With DFT (PBEsol), we obtain for BaTi2O5 (space group Pnma) (+0.8% uniaxial strain along [010]) a mean atomic volume of 13.5 Å^3/atom. Experiment gives unstrained BaTi2O5 (C2) a volume of 12.70 Å³/atom (293 K, diffraction).
Calculations on MnCu3Zn4 (space group P4/mmm) ((100)-plane biaxial strain: +0.75%) with DFT (r2SCAN) yield an electronic DOS in a window of about ±0.2 eV centered on the Fermi energy of 0.303 states/eV per atom, a spin polarization P close to the Fermi level of -12.56 % and a maximum atom-resolved spin moment of 3.777 Bohr magnetons.
Calculations on TeO2Br2 (space group P4/mmm) with DFT (r2SCAN) yield a formation energy per atom of -0.54 eV per atom.
Calculations on LaMg5Ga2 (space group Immm) with DFT (PBEsol) yield a formation energy per atom of -0.26 eV per atom.
Calculations on Mn2Rh5Cu (space group I4/mmm) with PET-OMat-S (machine-learned potential) (remark: not the ground state) yield a mean atomic volume of 13.6 Å^3/atom.
Calculations on hexagonal lanthanum oxysulfide ((0001)-plane biaxial strain: +3%) with DFT (r2SCAN) yield a lattice strain perpendicular to the (0001) planes of -2.553 %.
With hybrid DFT (HSE06), we obtain for MgSc2SiSe6 (space group R-3) a calculated band gap of 1.45 eV.
With DFT (r2SCAN), we obtain for BaTeCl6 (space group C2) an effective mass of electrons of 0.71 mₑ.